Simulation summary

## Ag3Pd3Sb2 in I-4m2, #119
PBEsol results
formation energy: -0.19 eV per atom

## α-PbO2-type germanium dioxide in Pbcn, #60
SevenNet-0 (machine-learned potential) results
formation energy: -1.62 eV per atom
measured: GeO2 (P3121): formation enthalpy -1.9 eV/atom (298 K, thermochemical tables)

## Ga2AlNAs2 in Imm2, #44
PBE results
formation energy: -0.28 eV per atom

## PbHg6S7 in R3m
PBE+D3 results
formation energy: -0.33 eV per atom

## 21R-silicon carbide
TPSS results
remark: doubtful: it includes the strain energy of another functional's geometry
formation energy: -0.37 eV per atom
measured: SiC (β, cubic, F-43m): formation enthalpy -65.3 kJ/mol (298 K)

## IrPt2NiAl4 in Pmm2
PBEsol results
formation energy: -0.86 eV per atom

## ordered CuCl0.5I0.5 in P3m1, #156
PBEsol results
formation energy: -0.30 eV per atom

## Tm2VCo5B2 in P4/mbm, #127
PBE results
formation energy: -0.35 eV per atom

## MnFe2Pd4Ni5 in P4mm, #99
PET-OMat-S (machine-learned potential) results
formation energy: -0.09 eV per atom

## Mn2Sb2Te5 in P-3m1, spins ferromagnetic
LDA results
remark: doubtful: it includes the strain energy of another functional's geometry
formation energy: 0.09 eV per atom

## CaSnS2 in R-3m, #166
PBE results
formation energy: -1.25 eV per atom

## PbZnSeTe in R3m, #160
MACE-MPA-0+D3(BJ) (machine-learned potential) results
formation energy: -0.31 eV per atom

## GaAl2PAs2 in P3m1, #156
PBE results
formation energy: -0.48 eV per atom

## YScAlN3 in P3m1, #156
PET-OMat-S (machine-learned potential) results
formation energy: -1.52 eV per atom

## Sr2ZrRuO6 in C2/m, #12
PBE results
formation energy: -2.57 eV per atom

## Hf2WPtSi4 in Pm, #6
PBE results
formation energy: -0.46 eV per atom

## Pb3C5 in P3m1, #156
PBE results
formation energy: 1.50 eV per atom

## ordered Hf0.5Zr0.5N in P-6m2, #187
PET-OMAD-S (machine-learned potential) results
formation energy: -1.93 eV per atom

## ordered Hf0.75Zr0.25O2 in P4/mmm, #123
PBE results
formation energy: -3.37 eV per atom

## tin disulfide in Fd-3m, #227
PBE+D3(BJ) results
formation energy: -0.52 eV per atom
measured: SnS2 (P-3m1): formation enthalpy -40 kcal/mol (298 K)

## AlH3 in Cmcm
PBE+D3(BJ) results
remark: doubtful: it includes the strain energy of another functional's geometry
formation energy: -0.02 eV per atom
measured: AlH3 (hexagonal, R-3c): formation enthalpy -0.0298 eV/atom (298 K)

## PdZnAl6 in Pmmm, #47
r2SCAN results
remark: doubtful: it includes the strain energy of another functional's geometry
formation energy: -0.20 eV per atom

## ScHfCu2 in Pm, #6
PBEsol results
formation energy: -0.19 eV per atom

## PbSrPt2O6 in P-6m2, #187
r2SCAN results
formation energy: -1.20 eV per atom